{"compound": "ordered Sc0.5In0.5N", "space_group": "Pmm2", "system": "m/n superlattice, m = 3, n = 3", "method": "DFT (PBEsol)", "remark": "doubtful", "ε(0)": 13}
{"compound": "zinc-blende GaN", "space_group": "F-43m", "method": "DFT (PBEsol)", "ε(0)": 11, "lab value": "static permittivity = 9.3 (zincblende)"}
{"compound": "KCl", "method": "r2SCAN meta-GGA", "ε(0)": 5, "lab value": "static permittivity = 4.84 (tabulated)"}
{"compound": "CaMgSn2O6", "space_group": "Amm2", "system": "m/n superlattice, m = 1, n = 1", "method": "DFT (PBEsol)", "ε(0)": 43}
{"compound": "Ca2MgBeSb2H2", "space_group": "P3m1", "system": "m/n superlattice, m = 1, n = 1", "method": "DFT (PBEsol)", "ε(0)": 20}